Ge2Se3 (R-3m, #166); optB86b-vdW; calculated E_g: 0.0 eV [expt.: Ge2Se3 (amorphous): optical gap = 1.8 eV]
AgPtO2 (P2/m, #10); r2SCAN; calculated E_g: 0.6 eV
Sr2BeN2 (I4/mmm, #139); HSE06; calculated E_g: 1.8 eV
SbTeBr (Pnma, #62); HSE06; calculated E_g: 1.4 eV
TaSe5 (Cmcm); HSE06; calculated E_g: 0.0 eV
Ruddlesden–Popper Sr3Ti2O7 (I4/mmm); HSE06; calculated E_g: 3.5 eV [expt.: band gap = 3.44 eV (powder, 295 K, diffuse reflectance)]
Li4Fe3AlO8 (R-3m, #166); HSE06; calculated E_g: 2.7 eV
SiAsSe (C2/m); HSE06; calculated E_g: 1.6 eV